Simulation summary

Task: estimate the G0W0 and the Bethe-Salpeter equation, for the lowest exciton, which may be dark or indirect result for hexagonal lanthanum oxysulfide (space group P$\bar{3}$m1) (r2SCAN-optimized structure) (remark: estimated for the indirect exciton, with the direct one at 5.00 eV).
Answer: theoretical optical energy gap 4.26 eV

In the lab, YB4 (P4/mbm) shows a volume of 10.16 Å³/atom (diffraction).
Q: What does HSE06 give for YB$_{4}$ (yttrium tetraboride) (space group P4/mbm)?
A: The average volume per atom is 10 Å³/atom.